Cu3AsS4 (P-43m), +1.6% biaxial strain in the (001) plane by rMS-RPBEl → mean atomic volume 18.9 Å^3/atom [measured: unstrained Cu3AsS4 (Pmn21): volume = 18.27 Å³/atom (diffraction)]
CsK2TlCl4 (P2/m, monoclinic), +1.6% equibiaxial strain in (001) by HISS → mean atomic volume 35.1 Å^3/atom
HfTi2ZrO8 (Imm2, orthorhombic) by HSE06 → formation energy per atom -3.43 eV per atom
Sc2GeS4 (C2/m, monoclinic) by PBEsol (remark: doubtful) → one-third of the trace of the high-frequency dielectric tensor 11.17, directionally averaged long-wavelength refractive index 3.343